First-principles data

formula	symmetry	functional	remark	result	experiment
rock-salt NaF	Fm-3m	PBE0	without LO-TO splitting	highest zone-center phonon 239 cm-1	highest zone-centre phonon 250.5 cm⁻¹
orthorhombic BaBr2	Pnma, #62	rVV10	-	computed least direct gap 4.04 eV	-
sphene (TiCaSiO5)	C2/c, #15	DFT-LDA	-	elastic constant C33 254 GPa; elastic constant C44 50.4 GPa; elastic constant C66 62.6 GPa	-
CeB4	P4/mbm, #127	RPBE	-	formation energy -0.62 eV/atom	-